First-principles data

When ordered Ti0.5Zr0.5N in P4/mmm (P = 8 GPa) is calculated with DFT (PBE), the unit cell dimension a is 3.119 Å, the c-axis lattice parameter is 4.399 Å, the calculated density is 6.484 g/cm³, the mean nearest-neighbor separation is 2.200 Å, the min. N–1NN distance is 2.200 Å and the maximum distance from N to its first-shell neighbors is 2.205 Å. We ran DFT (PBEsol) on PbSn2Si in R3m and found that its calculated density is 6.103 g/cm³, its mean nearest-neighbor separation is 2.717 Å, its unit cell dimension a is 4.463 Å, its c-axis lattice parameter is 22.36 Å and its ⟨d⟩ from the Pb site to its 4 NNs is 2.793 Å. When ZnO in F-43m is calculated with PBE+D3(BJ), the unit cell dimension a is 4.586 Å, the calculated density is 5.605 g/cm³, the mean nearest-neighbor separation is 1.986 Å and the minimum nearest-neighbour distance for Zn is 1.986 Å. When it is measured, a = 4.463 Å (zinc blende). When ZnO (P63mc) is measured, the density is 5.606 g/cm³ (bulk). When ordered Cd0.5Zn0.5O in R3m (biaxially strained by -0.5% in the (11-20) plane) is calculated with SevenNet-l3i5+D3(BJ) (machine-learned potential) (remark: without LO-TO splitting), the top zone-centre optical mode is 541 cm-1. We ran DFT (r2SCAN) on 15R-carborundum (biaxially strained by -0.5% in the (0001) plane) and found that its out-of-plane strain normal to (0001) is 0.089 %. When TaTiSi4 in F222 (P = 4 GPa) is calculated with MACE-MPA-0 (machine-learned potential), the V/N is 14.1 Å^3/atom. When rock-salt silver(I) chloride is calculated with DFT (PBE), the computed lowest direct bandgap is 3.212 eV. As measured, it has a smallest direct gap of 5.1 eV (roughly, at an unstated temperature, from the absorption edge). When Zn3S2Te in I-4m2 (biaxially strained by -1.5% in the (001) plane) is calculated with Stillinger-Weber (force field), the lowest optical phonon frequency at Γ (imaginary shown as negative) is 90.87 cm-1. When InSc2N3 in C2/m (biaxially strained by +2.4% in the (001) plane) is calculated with DFT (PBE), the maximum distance from In to its first-shell neighbors is 2.401 Å and the out-of-plane strain normal to (001) is -1.706 %. When silver copper selenide in Cmcm (shear strain of +5.4% between the [001] and [100] directions) is calculated with MACE-MPA-0+D3(BJ) (machine-learned potential) (remark: without LO-TO splitting), the top zone-centre optical mode is 238 cm-1. When B2 RuAl in Pm-3m is calculated with DFT (PBE), the electronic density of states near the Fermi level (within about 0.2 eV) is 0.805 states/eV per atom and the average electron speed at the Fermi level is 5.487 10⁵ m/s. When ZnPdMg in Imma is calculated with SevenNet-l3i5 (machine-learned potential), the compression modulus is 103 GPa.